First-principles data

Fe2CoNi3(100) surface (space group Cmmm, no. 65), 5.2 Å film | r²SCAN | work function 4.60 eV
Sr2Pt3Zn6, film, in (10-10) orientation,, about 13 Å thick (on the ordered crystal's own axes), with Au for the outermost Pt | r2SCAN-L | work function 3.41 eV
W2RuNi, film, in (100) orientation,, about 8 Å thick ({110} on the underlying tetragonal axes), with Ir for the outermost Ni | HSE | work function 4.91 eV
Nb2AuC(11-20) surface (space group R3m, no. 160), 7.8 Å film | GGA-PBEsol | work function 3.81 eV
Ca3CuIn3Si2(10-10) surface (space group P-62m, no. 189), 12.5 Å film | HSE | work function 3.14 eV
aluminum(0001) surface (space group R-3m, no. 166), 14.0 Å film | r²SCAN | work function 4.05 eV [lab value: Al (α-Al, fcc, Fm-3m): work function = 4.28 eV]
Nb2O3 (space group C2/c), (001) surface, 9.2 Å film | r2SCAN+D3(BJ)-ATM | work function 4.03 eV
Mn3Ga2Al(100) surface (space group Cmmm, no. 65), 7.6 Å film | DFT-LDA | work function 4.45 eV
TiNbAlN(11-20) surface (space group P-6m2, no. 187), 4.5 Å film | r2SCAN+SOC | work function 3.64 eV
Ti2VCN2(110) surface (space group I4/mmm, no. 139), 8.3 Å film | HISS | work function 3.16 eV
SrPd2Sb(100) surface (space group Pnma, no. 62), 7.8 Å film | r2SCAN+SOC | work function 4.24 eV
Hf2BN(100) surface (space group Cmcm, no. 63), 8.3 Å film | r2SCAN+SOC | work function 3.92 eV
Mo2Si3Ge(010) surface (space group Amm2, no. 38), 4.6 Å film | GGA-PBEsol | work function 4.33 eV
SrAgAl2Si(100) surface (space group Imm2, no. 44), 4.2 Å film | v2-sregTM | work function 3.47 eV
TeSe (space group P212121), (010) surface, 9.9 Å film | r²SCAN (remark: doubtful) | work function 4.96 eV
Ca5Ag4Zn (space group P4/mmm), (101) surface, 3.6 Å film | GGA-PBEsol | work function 3.14 eV
linzhiite (iron disilicide), (110)-oriented surface, 5.7 Å film | GGA-PBEsol | work function 4.92 eV [lab value: FeSi2 (Cmce): work function = 4.7 eV (film, ultraviolet photoelectron spectroscopy)]
Ge2SnTe4 (space group C2/m), (110) surface, 15.5 Å film | MS1 | work function 4.83 eV
TaNbNi(100) surface (space group Fddd, no. 70), 5.0 Å film | r²SCAN | work function 4.28 eV
Sr3In4Ge2 (space group C2/m), (110) surface, 8.6 Å film | GGA-PBEsol | work function 3.49 eV
TaGe (space group P213), (001) surface, 12.7 Å film | r2SCAN+SOC | work function 4.23 eV
Ni3Sn(10-10) surface (space group P6_3/mmc, no. 194), 4.5 Å film | vdW-DF3-opt2 | work function 4.78 eV
Ti2Nb2CN3 (space group P4/mmm), (110) surface, 10.8 Å film | GGA-PBEsol | work function 3.20 eV
V8AlGe2(001) surface (space group C2/m, no. 12), 16.8 Å film | HSE (remark: doubtful: a missing or small moment may come from starting with too little spin, or none) | work function 3.69 eV
ZrTa2WC4, film, in (11-20) orientation,, about 8 Å thick | r²SCAN | work function 3.77 eV
B2 thorium monoantimonide(110) surface, 8.1 Å film | r²SCAN | work function 3.53 eV
NiCu2Zn3(10-10) surface (space group P-3m1, no. 164), 3.5 Å film | HSE | work function 3.78 eV
SrCuGe(11-20) surface (space group P6_3/mmc, no. 194), 8.3 Å film | N12 | work function 3.12 eV
Zr2MoAu(110) surface (space group P4/mmm, no. 123), 4.8 Å film | optB88-vdW | work function 4.21 eV
Y2Sb (space group I4/mmm), (100) surface, 8.7 Å film | GGA-PBEsol | work function 3.25 eV
Mo2ReS4Se2 (space group Cm, no. 8), free-standing 2D crystal, 2 layers | optB88-vdW | work function 4.25 eV
V3Mo3Sb2(10-10) surface (space group R32, no. 155), 10.1 Å film | DFT-LDA | work function 4.49 eV